{"formula": "Mn6GeSi", "sg": "P4/mmm", "xc": "DFT-r2SCAN", "largest atomic moment [μB]": 3.55, "magnetisation [T]": 0.26, "size of the spin polarisation at Fermi level [%]": 70, "lead of parallel spins over the best other order [meV per magnetic atom]": -193}
{"formula": "NaBC", "sg": "#194", "case": "(0001) surface plane", "xc": "DFT-r2SCAN", "remark": "may be polar", "surface energy [J/m²]": 1.77}
{"formula": "anti-Ruddlesden–Popper Ba₄As₂O", "xc": "diffusion Monte Carlo on cohesion (with LDA's fixed nodes, against r²SCAN+rVV10)", "correction by diffusion Monte Carlo to the cohesive energy [eV per atom]": -0.34}
{"formula": "TaCoB2", "sg": "Pnma", "xc": "DFT-r2SCAN", "energy given off on taking up N2 [eV per molecule]": 4.16, "mass that the first step takes up as N2 [%]": 5.4}
{"formula": "SrCaGe", "sg": "#62", "case": "temperature: 300", "xc": "DFT-r2SCAN", "lattice thermal conductivity along c at 300 K by the Boltzmann equation in r2SCAN [W/(m K)]": 1.89}
{"formula": "CaB₂C₆", "sg": "#38", "xc": "AFQMC on cohesion (against r²SCAN)", "correction by AFQMC to the cohesive energy [eV per atom]": -0.17}
{"formula": "Mo₂FeB₂", "sg": "#127", "xc": "DFT-r2SCAN", "formation energy [eV per atom]": -0.46}
{"formula": "KNbS₂", "sg": "#194", "xc": "r²SCAN+rVV10", "net magnetic moment [μB per atom]": 0.00}
{"formula": "Ca2SnCl6", "sg": "P-31m", "xc": "DFT-HSE06", "calculated least direct gap [eV]": 4.47}
{"formula": "LiSbTeO₆", "sg": "#163", "xc": "DFT-r2SCAN", "net magnetic moment [μB per atom]": 0.00}
{"formula": "ScGaO₃", "sg": "#185", "xc": "DFT-r2SCAN", "bulk modulus [GPa]": 198}
{"formula": "Mn₂Fe₃Ge", "sg": "#13", "xc": "DFT-r2SCAN", "formation energy [eV per atom]": 0.06}
{"formula": "Rb₂AgAs", "sg": "#63", "xc": "DFT-r2SCAN", "formation energy [eV per atom]": -0.47}
{"formula": "YBCO-124 (Ba2YCu4O8)", "case": "double counting: fixed, bands: r2scan, kelvin: 600", "xc": "r²SCAN+DMFT at 600 K with no U on the anions and a fixed double counting", "magnetic ions' share of the states at the poorer edge of the gap by DMFT, taken as 0 if there is no gap or a wide band sets it [%]": 0.00}
{"formula": "HfAsTe", "sg": "#71", "xc": "r²SCAN+rVV10", "bulk modulus [GPa]": 93}
{"formula": "Mg₃WN₄", "sg": "#31", "xc": "DFT-HSE06", "calculated least direct gap [eV]": 4.98}
{"formula": "BaAl₂Sb₂O₇", "sg": "#155", "xc": "diffusion Monte Carlo on cohesion (with LDA's fixed nodes, against r²SCAN)", "correction by diffusion Monte Carlo to the cohesive energy [eV per atom]": 0.02}
{"formula": "RbSbTe2", "sg": "R-3m", "xc": "DFT-HSE06", "calculated least direct gap [eV]": 1.64}
{"formula": "hexagonal ZrP", "sg": "P63/mmc", "xc": "DFT-r2SCAN", "volume [Å³ per atom]": 18.7, "experimental value": "ZrP (Fm-3m): volume = 18.30 Å³/atom (diffraction)"}
{"formula": "Cs₂V₃O₈", "sg": "#100", "xc": "r²SCAN+U", "volume [Å³ per atom]": 18.6, "experimental value": "volume = 18.47 Å³/atom (294 K, diffraction)"}
{"formula": "Li₈Bi₂Te", "sg": "#139", "xc": "DFT-r2SCAN", "net magnetic moment [μB per atom]": 0.00}
{"formula": "Zr₃S", "sg": "#63", "xc": "DFT-r2SCAN", "shear modulus [GPa]": 59, "Young's modulus [GPa]": 152}
{"formula": "chalcopyrite ZnSiAs2", "sg": "I-42d", "xc": "evGW0", "calculated band gap [eV]": 1.98, "experimental value": "band gap = 1.7 eV (chalcopyrite, 300 K, direct)"}
{"formula": "Ce8Gd2O19", "sg": "P-4m2", "xc": "a test of r²SCAN+U's magnetic order (no splitting calculated)", "remark": "not an altermagnet", "mean altermagnetic splitting in HSE06 [eV]": 0.000}
{"formula": "HfTa₃C₂", "sg": "#164", "xc": "DFT-r2SCAN", "formation energy [eV per atom]": -0.69}
{"formula": "TiAlSi", "sg": "#63", "xc": "DFT-r2SCAN", "net magnetic moment [μB per atom]": 0.00}
{"formula": "monoclinic ZnAs₂", "case": "(110) surface plane", "xc": "r²SCAN+rVV10", "surface energy [J/m²]": 0.58}
{"formula": "Ca₂Mn₂Ni₁₅", "sg": "#166", "xc": "DFT-r2SCAN", "net magnetic moment [μB per atom]": 0.86}
{"formula": "dehydroxylated pyrophyllite (Al₂Si₄O₁₁)", "xc": "r²SCAN+rVV10", "formation energy [eV per atom]": -3.10}
{"formula": "V₂SnC MAX phase", "xc": "DFT-r2SCAN", "remark": "the magnetic order is undecided", "largest atomic moment [μB]": 0.31, "magnetisation [T]": 0.00, "size of the spin polarisation at Fermi level [%]": 0.00, "lead of parallel spins over the best other order [meV per magnetic atom]": -1}
{"formula": "Cr5O12", "sg": "Pbcn", "xc": "DFT-HSE06", "largest atomic moment [μB]": 2.39, "magnetisation [T]": 0.00, "lead of parallel spins over the best other order [meV per magnetic atom]": -12}
{"formula": "BiInTe", "sg": "#62", "xc": "a photovoltaic cell's simulation (drift-diffusion, with HSE06's gap and AMSET on r²SCAN's bands)", "cell efficiency under the laser at 520 nm [%]": 1.69, "fill factor under the laser at 520 nm [%]": 41, "short-circuit current per watt under the laser at 520 nm [mA/W]": 419, "open-circuit voltage under the laser at 520 nm [V]": 0.10}